First-principles data

Ca2In2O5 (Ima2, no. 46), constrained to the Sr2In2O5 lattice / DFT (PBE) (remark: doubtful: the cells may differ in a second way, such as a distortion that only some of them made, so their differences needn't come from the stated change) / average nearest-neighbor distance: 2.172 Å / Ca-site bond length averaged over the 7 nearest neighbours: 2.658 Å
C11b WSi2 / DFT (PBE) (remark: without LO-TO splitting) / highest optical phonon frequency at Γ: 436 cm⁻¹ [measured: WSi2 (I4/mmm): highest zone-centre phonon 450 cm⁻¹ (film, Raman scattering)]
WMo3S8 (Pmm2, no. 25) / DFT-LDA (remark: doubtful) / effective mass of electrons: 0.71 m_0
PtNiGeSi (Pmn21, no. 31) / DFT (PBE) / volume per atom: 14.7 A^3/atom